Computed values

Within r2SCAN, PtPdNi2Ge4 [Pm] is found to have a D(E) averaged from about 0.2 eV below to about 0.2 eV above E_F of 0.263 states/eV per atom. Within PBEsol, Mg2Pb intermetallic [Fm-3m, no. 225] (uniaxial strain ∥ [001]: +3%) is found to have a D(E) averaged from about 0.2 eV below to about 0.2 eV above E_F of 0.113 states/eV per atom, an elastic strain energy of 3.494 meV atom⁻¹ and a uniaxial stress (tension positive) of 1.484 GPa. C15 CaIr2 [Fd-3m, no. 227] was studied in rSCAN, where its D(E) averaged from about 0.2 eV below to about 0.2 eV above E_F equals 0.916 states/eV per atom. Within LDA, indium fluoride (InF3) [Fm-3m, no. 225] (in the BiF3 lattice) is found to have a D(E) averaged from about 0.2 eV below to about 0.2 eV above E_F of 0.058 states/eV per atom. WTi3 intermetallic [P2/m, no. 10] was studied in PBEsol, where its D(E) averaged from about 0.2 eV below to about 0.2 eV above E_F equals 1.434 states/eV per atom and its Fermi-surface average of v_F equals 2.272 10⁵ m/s. LiRhAl2 intermetallic [Fm-3m, no. 225] (in the LiRhGa2 lattice) was studied in revPBE, where its D(E) averaged from about 0.2 eV below to about 0.2 eV above E_F equals 0.378 states/eV per atom and its Fermi-surface average of v_F equals 8.020 10⁵ m/s. Within vdW-DF-cx, SbNbCl8 [C2/m, no. 12] (under an applied pressure of 0.5 GPa) is found to have a D(E) averaged from about 0.2 eV below to about 0.2 eV above E_F of 0.203 states/eV per atom. Within PBEsol, PtNiGe [P63/mmc] is found to have a D(E) averaged from about 0.2 eV below to about 0.2 eV above E_F of 0.631 states/eV per atom. MoSiC2 [P3m1, no. 156] was studied in PBE (remark: doubtful), where its D(E) averaged from about 0.2 eV below to about 0.2 eV above E_F equals 0.280 states/eV per atom. Within PBEsol, NbPt2S2Te4 [P3m1, no. 156] ((0001) in-plane biaxial strain of +2%) is found to have a D(E) averaged from about 0.2 eV below to about 0.2 eV above E_F of 0.604 states/eV per atom. VNbN2 [P-3m1] (on the lattice of VMoN2) was studied in r2SCAN, where its D(E) averaged from about 0.2 eV below to about 0.2 eV above E_F equals 0.405 states/eV per atom and its Fermi-surface average of v_F equals 2.935 10⁵ m/s. HfTa3 intermetallic [Cmmm, no. 65] (uniaxial strain ∥ [001]: +3%) was studied in PBEsol, where its D(E) averaged from about 0.2 eV below to about 0.2 eV above E_F equals 1.504 states/eV per atom, its elastic strain energy equals 8.806 meV atom⁻¹ and its uniaxial stress (tension positive) equals 5.162 GPa. FeCo4 intermetallic [C2/m, no. 12] was studied in SCAN, where its D(E) averaged from about 0.2 eV below to about 0.2 eV above E_F equals 0.599 states/eV per atom, its spin polarization near the Fermi level equals -57.28 % and its largest atomic spin magnetic moment equals 2.762 Bohr magnetons. SnSbCl [P3m1, no. 156] (under an applied pressure of 4 GPa) was studied in rVV10 (remark: doubtful), where its D(E) averaged from about 0.2 eV below to about 0.2 eV above E_F equals 0.304 states/eV per atom. fcc Co (uniaxial strain ∥ [111]: -0.75%) was studied in PBE, where its D(E) averaged from about 0.2 eV below to about 0.2 eV above E_F equals 1.188 states/eV per atom, its Fermi-surface average of v_F equals 3.691 10⁵ m/s, its spin polarization near the Fermi level equals -74.32 %, its largest atomic spin magnetic moment equals 1.672 Bohr magnetons, its elastic strain energy equals 0.728 meV atom⁻¹ and its uniaxial stress (tension positive) equals -2.607 GPa. As measured, Co (cubic close-packed (fcc), nanocrystalline, Fm-3m) has an ordered moment of 1.8 μB (film, 21.6 nm, for Co, 300 K, SQUID magnetometry). Within PBE, CuAl3 intermetallic [C2/m, no. 12] (uniaxial strain ∥ [100]: +1.2%) is found to have a D(E) averaged from about 0.2 eV below to about 0.2 eV above E_F of 0.353 states/eV per atom. MoFe2Al intermetallic [Fm-3m, no. 225] was studied in PBEsol (remark: not the ground state), where its D(E) averaged from about 0.2 eV below to about 0.2 eV above E_F equals 0.899 states/eV per atom, its Fermi-surface average of v_F equals 1.890 10⁵ m/s, its spin polarization near the Fermi level equals 80.45 % and its largest atomic spin magnetic moment equals 0.447 Bohr magnetons. Ta [Im-3m, no. 229] was studied in PBE, where its D(E) averaged from about 0.2 eV below to about 0.2 eV above E_F equals 1.351 states/eV per atom and its Fermi-surface average of v_F equals 5.885 10⁵ m/s. Within r2SCAN, HfSi2CGe2 [Cm, no. 8] (remark: doubtful) is found to have a D(E) averaged from about 0.2 eV below to about 0.2 eV above E_F of 0.333 states/eV per atom. Within LDA, TaMoAs2Cl2 [Cm, no. 8] (uniaxial strain ∥ [001]: +1.2%) is found to have a D(E) averaged from about 0.2 eV below to about 0.2 eV above E_F of 0.478 states/eV per atom. Mg2ScPO2 [I4/mmm, no. 139] (under an applied pressure of 8 GPa) was studied in r2SCAN+rVV10, where its D(E) averaged from about 0.2 eV below to about 0.2 eV above E_F equals 0.015 states/eV per atom. Within PBEsol, Ni2InSb [Fm-3m] is found to have a D(E) averaged from about 0.2 eV below to about 0.2 eV above E_F of 0.524 states/eV per atom, a Fermi-surface average of v_F of 4.731 10⁵ m/s, a Voigt–Reuss–Hill shear modulus of 8.87 GPa, a Hill Young's modulus E_H of 25.99 GPa, an elastic stiffness c11 of 146.0 GPa and an elastic stiffness c12 of 113.3 GPa. TiPtSiGe [Pmc2_1, no. 26] ((001) in-plane biaxial strain of +4.5%) was studied in r2SCAN, where its D(E) averaged from about 0.2 eV below to about 0.2 eV above E_F equals 0.534 states/eV per atom, its elastic strain energy equals 31.11 meV atom⁻¹ and its mean in-plane stress σ_∥ (positive = tensile) equals 6.698 GPa. Within PBEsol, Au4PbSiP2Sb2 [Amm2, no. 38] is found to have a D(E) averaged from about 0.2 eV below to about 0.2 eV above E_F of 0.336 states/eV per atom.